## AlB3N3Sb in Cm, #8
LAK results
calculated bandgap energy: 0.00 eV

## In2Ga2PSb3 in P3m1, #156
HSE06 results
calculated bandgap energy: 0.00 eV

## HP-Bi2O3, +1.6% biaxial strain in the (0001) plane, other dimensions held
PBEsol results
calculated bandgap energy: 1.55 eV
measured: unstrained Bi2O3 (P21/c): band gap = 2.9 eV

## MgHg2Zn2Te5 in R3m, #160
PBE0-1/3 results
calculated bandgap energy: 2.21 eV

## CuCNSe in P63mc, on the lattice of CuCNS
HSE06 results
calculated bandgap energy: 2.54 eV

## GaAl3N4 in P3m1, at 10 GPa
HSEsol results
calculated bandgap energy: 5.03 eV
measured: Al0.75Ga0.25N (alloy, wurtzite, P63mc): band gap = 5.25 eV (film, 300 K, deep-UV photoluminescence)

## PbGeSi3 in R3m, #160
HISS results
calculated bandgap energy: 0.00 eV

## CdHg2MgS4 in Cm, #8
r²SCAN results
calculated bandgap energy: 1.04 eV

## In5AsSb4 in I-4, #82
HSE12 results
calculated bandgap energy: 0.45 eV

## Mg3HgSe4 in P-43m
r²SCAN results
calculated bandgap energy: 1.82 eV

## Na2PdC2 in P-3m1, #164, -3.6% uniaxial strain along [0001], other dimensions held
HSE06 results
calculated bandgap energy: 1.41 eV
measured: unstrained Na2PdC2 (P-3m1): smallest direct gap = 2.09 eV (powder, diffuse reflectance)

## Ba2CuAu in R3m, #160
rev-vdW-DF2 results
calculated bandgap energy: 0.00 eV

## WN2 in Fd-3m, #227, +2.4% biaxial strain in the (001) plane
MS1 results
calculated bandgap energy: 0.65 eV

## Cu3AsTe4 in I-42m, +2% uniaxial strain along [100]
HISS results
calculated bandgap energy: 0.00 eV

## NbNi2Mg in P4/mmm, #123, on the lattice of NbNi2In
r²SCAN results
calculated bandgap energy: 0.00 eV

## Mg3Cd3Se2Te4 in P3m1, #156, +1% biaxial strain in the (0001) plane, other dimensions held
LDA results
calculated bandgap energy: 0.80 eV

## In2SeS5 in P1
HSE06+D3(BJ) results
calculated bandgap energy: 2.01 eV

## VCu3 in Pm-3m, #221, on the lattice of VIr3
r²SCAN results
calculated bandgap energy: 0.00 eV

## full-Heusler MnCo2Ge, -0.8% uniaxial strain along [111]
PBEsol+DMFT results
calculated bandgap energy: 0.00 eV
measured: unstrained MnCo2Ge (L21 Heusler, Fm-3m): band gap = 0 eV (metallic, no gap)

## B7N5P2 in I-4m2
HSE06 results
calculated bandgap energy: 1.60 eV

## InSn2 in I4/mmm
HSE06 results
calculated bandgap energy: 0.00 eV

## SbTeO in I4/mmm, #139
mBEEF results
calculated bandgap energy: 0.00 eV

## LiSrAs in P4/nmm, #129
HISS+SOC results
calculated bandgap energy: 1.65 eV

## LiYAuGa in F-43m, #216
r²SCAN results
calculated bandgap energy: 0.00 eV

## Sc2InTe2S2 in C2/m, #12
PBEsol results
calculated bandgap energy: 0.00 eV

## CuInGe2O6 in R3, #146
HSE06 results
remark: doubtful
calculated bandgap energy: 0.42 eV

## Cs3AuCl2 in I4/mmm, #139
DD-RSH-CAM results
calculated bandgap energy: 4.54 eV

## Cs2ZnCl3F2 in Amm2
r2SCAN+SOC results
calculated bandgap energy: 0.00 eV

## ZrMoN in P4/nmm, #129, at 16 GPa
revTPSS results
calculated bandgap energy: 0.00 eV

## V4SnN2O in P-6m2, #187
HSE12s results
calculated bandgap energy: 0.00 eV

## Ca6Mg2N in Fm-3m, #225
r²SCAN results
calculated bandgap energy: 0.00 eV

## BaIn2Se4 in I422
PBEsol results
calculated bandgap energy: 1.86 eV
measured: BaIn2Se4 (Fddd): band gap = 2.62 eV (single crystal, 11 K, optical energy gap)